## Sr2PdPtAs2 (space group Pc)
GGA-PBEsol results
heat of formation: -1.00 eV per atom

## ordered Zn0.8Cd0.2S0.4Te0.6 (space group Cm)
Stillinger-Weber (force field) results
mean atomic volume: 25.8 Å3/atom

## ordered Mg0.125Cd0.25Zn0.625O (space group P3m1)
mBJ results
calculated direct band gap: 1.843 eV

## Hf2Co4AgAu (space group I4/mmm)
MS-B86bl results
mean atomic volume: 14.0 Å3/atom

## RuRh3 (space group P63/mmc)
PBEsol+DMFT results
largest local d moment surviving at long times in the paramagnet: 0.229 Bohr magnetons
highest instantaneous on-site magnetic moment of the d electrons: 1.640 Bohr magnetons
mass enhancement m*/m: 1.241

## LuSbS4 (space group C2/c)
SevenNet-0 (machine-learned potential) results
bulk modulus B: 62 GPa

## InGa2PAs2 (space group P3m1)
PET-MAD-S 1.6 (machine-learned potential) results
heat of formation: -0.40 eV per atom

## LiAgGa2S4 (space group I-42m), +2.4% biaxial strain in the (001) plane
DFT-LDA results
mean atomic volume: 20.1 Å3/atom

## TaRh (space group Cmcm)
HSE results
remark: without LO-TO splitting
highest Γ-point phonon frequency: 218 cm-1

## B5N2P2As (space group I-4m2)
HSE results
calculated energy gap: 1.04 eV

## CdHgMg4S6 (space group P3m1)
HSE results
heat of formation: -1.22 eV per atom

## MgWRu2 (space group P4/mmm)
GGA-PBEsol results
mean ρ0 × λ over crystal directions: 16.88 10⁻¹⁶ Ω m²
bulk resistivity × MFP, basal plane: 12.89 10⁻¹⁶ Ω m²
ρλ along the c-axis: 44.41 10⁻¹⁶ Ω m²
νH: 0.270
isotropic aggregate VP: 5.315 km s⁻¹
S-wave velocity of the polycrystalline material: 2.984 km s⁻¹

## gamma-Ca2SiO4
MACE-MPA-0 (machine-learned potential) results
heat of formation: -3.23 eV per atom
experimental value: formation enthalpy -2316.5 kJ/mol, or -3.4298 eV/atom (Ca-olivine, 298.15 K)

## ordered In0.5Al0.5Sb (space group P-4m2)
PBEsol+D3 results
calculated energy gap: 0.42 eV

## InB2P2Sb (space group P3m1)
HSE results
lowest zone-center optical phonon frequency (negative if imaginary): 65.38 cm-1

## YZrBi (space group I4/mmm), on the lattice of ScZrBi
DFT-LDA results
density of states within about 0.2 eV of the Fermi energy: 0.865 states/eV per atom

## Ca2AsCl (space group P4/mmm)
GGA-PBEsol results
heat of formation: -1.65 eV per atom

## Sn6S2Se3Te (space group C2/m)
GGA-PBEsol results
bulk modulus B: 54 GPa

## alpha-Pt2Si, -2% uniaxial strain along [001]
r²SCAN results
mean atomic volume: 15.3 Å3/atom
experimental value: unstrained Pt2Si (I4/mmm): volume 15.49 Å³/atom (diffraction)

## LaAuO2 (space group R-3m)
GGA-PBEsol results
remark: without LO-TO splitting
highest Γ-point phonon frequency: 639 cm-1

## ZrSnTe4 (space group P3m1)
rVV10 results
heat of formation: -0.44 eV per atom

## ordered Cs2Se0.5Te0.5 (space group P4/mmm)
r²SCAN results
effective mass of electrons: 0.34 mₑ

## Pt2SeS (space group Fmmm), -0.75% uniaxial strain along [100]
HSE results
remark: without LO-TO splitting
highest Γ-point phonon frequency: 408 cm-1

## ordered In0.5Ga0.5Te0.25Se0.5S0.25 (space group Cm)
r2SCAN+D3(BJ) results
heat of formation: -0.61 eV per atom